SCAN+rVV10 run on Ag₂Al (space group Cmmm) (remark: doubtful: it relaxed to a cell whose proportions differ from the given one's by over 8%) finished: DOS within ~0.2 eV of EF = 0.207 states/eV per atom
PBEsol run on magnesium germanium diarsenide (MgGeAs₂) (space group I4̄2d) finished: V/N = 24.6 Å³/atom
PET-OMAD-S (machine-learned potential) run on ZrTa2Si2 (space group P4/mbm) finished: elastic modulus C44 = 118.0 GPa, Poisson's ratio from the Hill-averaged bulk and shear moduli = 0.233, vL (polycrystal) = 5.556 km s⁻¹, vt (polycrystal) = 3.278 km s⁻¹, θD from the mean sound velocity = 426.7 K
r²SCAN run on stannite Cu2HgSiTe4 (space group I-42m) finished: G_Hill = 24.14 GPa, Young's modulus (Voigt–Reuss–Hill average) = 62.98 GPa, elastic modulus C11 = 74.72 GPa, elastic modulus C12 = 42.46 GPa, elastic modulus C13 = 44.28 GPa
MS0 run on HfTaSe4 (space group C2/m) finished: calculated energy band gap = 0.00 eV
optB88-vdW run on PdGeS₂Se (space group C2/m) finished: V/N = 23.0 Å³/atom
PBEsol run on tellurium (Te) (space group P3₁21) (remark: without LO-TO splitting) finished: maximum zone-center phonon frequency (no LO-TO splitting) = 126 cm-1 [experimental value: highest zone-centre phonon = 142 cm⁻¹ (Raman)]
r2SCAN+D3(BJ) run on LiMgH₃ (space group R3c) finished: V/N = 9.1 Å³/atom
WC run on In4Co (space group I4/mmm) (remark: without LO-TO splitting) finished: maximum zone-center phonon frequency (no LO-TO splitting) = 186 cm-1
mBJ run on SnSi₃ (space group Cm) finished: calculated energy band gap = 0.90 eV
PBEsol run on Al₃P₂As (space group Imm2) (remark: doubtful) finished: CBM effective mass = 0.31 mₑ
HSE06 run on ZrTiPd (space group P4/mmm) finished: elastic modulus C33 = 186.6 GPa, elastic modulus C44 = 70.88 GPa, Poisson's ratio from the Hill-averaged bulk and shear moduli = 0.318, vL (polycrystal) = 5.363 km s⁻¹, vt (polycrystal) = 2.773 km s⁻¹, θD from the mean sound velocity = 352.9 K